Computed values

[SevenNet-l3i5 (machine-learned potential)] NbW6Mo in P4/mmm: minimum optical phonon frequency ω_min at the Γ point (imaginary modes negative) = 99.21 1/cm
[r2SCAN+SOC] Nb2V3Mo in R-3m, biaxially strained by -1% in the (0001) plane: average volume per atom = 15.4 A^3/atom
[EAM (force field)] WPd4 in I4/m: minimum optical phonon frequency ω_min at the Γ point (imaginary modes negative) = 109.2 1/cm
[DFT (r2SCAN)] Sc6SnGeSe4 in C2/m, lattice parameters set to Sc6SnGeS4 values: calculated bandgap = 0.00 eV
[rVV10] C2N4O4Se3 in C2/c: hole conductivity effective mass (directional harmonic mean) = 2.281 m_e
[r2SCAN+rVV10] LaAu in P63/mmc: formation energy = -0.73 eV per atom
[PBE0] C20H18 in C2, P = 1.5 GPa: calculated bandgap = 4.40 eV
[DFT (r2SCAN)] W2MoCo2Ni7 in C2/m, -4.5% biaxial (010) strain at constant perpendicular cell length: average nearest-neighbor distance ⟨d_NN⟩ = 2.398 Å, d_min(W–first shell) = 2.391 Å, largest W–ligand distance in the first coordination shell = 2.545 Å
[SOGGA] TlSe-type InGaTe2 in I4/mcm, -3% biaxial strain in the (100) plane: energy difference ΔE with respect to the unstrained lattice = 12.52 meV per atom, half-trace of the in-plane stress tensor (compression negative) = -2.458 GPa
[DFT (PBEsol)] TiNiGe in P-62m, +1.6% biaxial strain in the (10-10) plane, other dimensions held: calculated bandgap = 0.00 eV
[r2SCAN+D3(BJ)] C7H5IO2 in P21: average volume per atom = 11.7 A^3/atom [measured: volume 11.98 Å³/atom (153 K, diffraction)]
[PET-OMat-S (machine-learned potential)] CsMg2I5 in C2: formation energy = -1.29 eV per atom
[MACE-MPA-0 (machine-learned potential)] TaIrAgAl in F-43m (remark: without LO-TO splitting): ω_max(Γ) = 223 1/cm
[r2SCAN+D3(BJ)-ATM] C3H5N9 in P-1, -3% biaxial strain in the (001) plane: average volume per atom = 9.4 A^3/atom [measured: unstrained C3H5N9 (P-1): volume 9.92 Å³/atom (150 K, diffraction)]
[hybrid DFT (HSE06)] Ba2Si3O8 in C2/m: average volume per atom = 13.6 A^3/atom [measured: Ba2Si3O8 (P21): volume 15.67 Å³/atom (diffraction)]
[rev-vdW-DF2] Cu2VTe3 in P21/m: density = 6.662 g/cc, average nearest-neighbor distance ⟨d_NN⟩ = 2.591 Å, unit-cell edge length a = 7.510 Å, b-axis length = 3.755 Å, c-axis lattice parameter = 10.25 Å, β (conventional cell) = 104.6 °
[r2SCAN+SOC] Hf6Co4Cu5Au in Amm2, P = 4 GPa: density of states within about 0.4 eV of the Fermi energy = 0.666 states/eV per atom
[MACE-MPA-0 (machine-learned potential)] Co3Al2 in P4/mmm: Voigt–Reuss–Hill shear modulus = 102.5 GPa, Young's modulus (Voigt–Reuss–Hill average) = 260.5 GPa, elastic constant C11 = 276.9 GPa, elastic constant C12 = 147.1 GPa, elastic constant C13 = 147.9 GPa, elastic constant C33 = 266.6 GPa
[DFT (PBEsol)] CrFe5Al2 in I4/mmm, uniaxial strain ∥ [001]: +1.2%: energy difference ΔE with respect to the unstrained lattice = 0.819 meV per atom, uniaxial stress (+ tensile, − compressive) = 1.949 GPa
[HSE06+D3(BJ)] C10H4Br4N2 in Cc (remark: doubtful: the cell isn't fully relaxed): minimum optical phonon frequency ω_min at the Γ point (imaginary modes negative) = 29.61 1/cm
[PET-OMat-S+D3(BJ) (machine-learned potential)] Rb2LaSbTe3S in Pm: Voigt–Reuss–Hill shear modulus = 14.93 GPa, Young's modulus (Voigt–Reuss–Hill average) = 37.64 GPa, Poisson's ratio ν_H in the Hill approximation = 0.261, polycrystalline P-wave velocity = 3.075 km/s, polycrystalline transverse sound velocity = 1.749 km/s, θ_D from the mean sound velocity = 175.3 K
[MS-B86bl] V5S4 in I4/m, +1% axial strain along [001] at fixed cross-section: density of states within about 0.2 eV of the Fermi energy = 0.621 states/eV per atom
[r2SCANh] In4PAsSb2 in Aem2, P = 1 GPa: calculated bandgap = 0.60 eV
[SevenNet-0 (machine-learned potential)] Cs2NaNbOF5 in I4mm: elastic constant C44 = 19.40 GPa, Poisson's ratio ν_H in the Hill approximation = 0.306, polycrystalline P-wave velocity = 3.638 km/s, polycrystalline transverse sound velocity = 1.922 km/s, θ_D from the mean sound velocity = 243.3 K
[DFT (PBEsol)] CaAgGa3 in I4mm: density = 6.033 g/cc, average nearest-neighbor distance ⟨d_NN⟩ = 2.685 Å, unit-cell edge length a = 4.152 Å, c-axis lattice parameter = 11.40 Å, average distance from the Ca site to its 16 nearest neighbors = 3.360 Å
[DFT (PBEsol)] Ca2Ti2SnO8 in C2/m: minimum optical phonon frequency ω_min at the Γ point (imaginary modes negative) = 62.23 1/cm, one-third of the trace of the high-frequency dielectric tensor = 4.402, static refractive index n(0) averaged over directions = 2.098
[hybrid DFT (HSE06)] AsGaO2S in P4mm: formation energy = -0.95 eV per atom
[hybrid DFT (HSE06)] Tl2InBr4Cl in I4mm (remark: doubtful: it relaxed to a cell whose proportions differ from the given one's by over 8%): calculated bandgap = 3.97 eV
[PET-OMat-S (machine-learned potential)] Fe5GaSi2 in I4/mmm: average volume per atom = 10.9 A^3/atom
[AM05] K2In2S3Te in C2: hole conductivity effective mass (directional harmonic mean) = 0.800 m_e
[r2SCAN+rVV10] SnGe3Se3Te in Pm, biaxially strained by -1.2% in the (001) plane: average volume per atom = 25.5 A^3/atom
[r2SCAN+rVV10] ScHfNO2 in Imma, P = 2.5 GPa: calculated bandgap = 0.92 eV